DFT results

Formula, Space group, Method, Remark, Result, measured
CaBe2BN3, "Amm2, No. 38", r²SCAN+rVV10, -, E_form -1.21 eV atom⁻¹, -
Zn2Ge2As3P, "Fmm2, No. 42", r²SCAN+D4, -, E_form -0.21 eV atom⁻¹, -
CsRb2LuF6, "P42/n, No. 86", r2SCAN meta-GGA, -, average volume per atom 21.2 Å³/atom, -
LaZnGeO, "P4/nmm, No. 129", DFT (PBEsol), -, electron-phonon-coupling-weighted log-average phonon energy 9.3 meV; London penetration depth λL in the clean limit 65 nm; ξ_clean 275 nm; spread of SC gap Δ(k) over the FS 35 %; λ × mean-squared phonon energy 128 meV², -
Y3MgN, "Pm-3m, No. 221", DFT (PBEsol), -, λ × mean-squared phonon energy 123 meV²; electron-phonon-coupling-weighted log-average phonon energy 13.6 meV, -
NaTlSe2, "I4/mcm, No. 140", HSE06+D3, -, calculated Eg^dir 1.71 eV; density ρ 6.66 g/cm3; energy above the lowest-energy combination of other phases 3 meV atom⁻¹, -
cadmium(II) telluride, -, r2SCAN meta-GGA, without LO-TO splitting, highest-frequency Γ mode without LO–TO splitting 137 cm⁻¹, highest zone-centre phonon 141 cm⁻¹ (Raman scattering)
InSiHS, "Pmn21, No. 31", r2SCAN meta-GGA, -, electronic dielectric permittivity εel (r2SCAN meta-GGA) 5.65, -
cotunnite-type PbBr2, Pnma, the Bethe-Salpeter equation (on r²SCAN's bands), -, total oscillator strength of the lowest bright exciton 2.30 per nm³; singlet–triplet exchange splitting of the lowest exciton 90.3 meV; BSE binding energy of the lowest singlet exciton 0.286 eV; energy separation from S1 to the first bright excitonic state 0.000 meV, -
SiPCl, "R3m, No. 160", r²SCAN+rVV10, -, hole effective mass in the heaviest direction 7.97 m₀; separation ΔE between the top valence band and the next lower band at the hole band edge 0.00 eV; closest approach in energy of the next band to the lowest conduction band in the vicinity of the CBM 0.44 eV; closest approach in energy of the top valence band to the next lower band around the VBM 0.00 eV; limited electron density-of-states effective mass 1.87 m₀, -
titanium diberyllide, "Fd-3m, No. 227", r2SCAN meta-GGA, -, average volume per atom 11.1 Å³/atom, -
LiCaN, "P4/nmm, No. 129", rev-vdW-DF2, -, magnetic moment 0.00 Bohr magnetons per atom, -
NaYO2, P63/mmc, r2SCAN meta-GGA, -, magnetic moment 0.00 Bohr magnetons per atom, -
KCuO, "Cmcm, No. 63", r2SCAN meta-GGA, -, average volume per atom 21.2 Å³/atom, KCuO (I-4m2): volume 19.82 Å³/atom (diffraction)
silver orthothioantimonite, "P21/c, No. 14", r2SCAN meta-GGA, -, E_form -0.22 eV atom⁻¹, "Ag3SbS3 (R3c): formation enthalpy -141 kJ/mol (at 298 K, by electromotive force measurements)"
thorium nitride chloride, "P4/nmm, No. 129", HSE06 hybrid DFT, -, E_form -2.28 eV atom⁻¹, -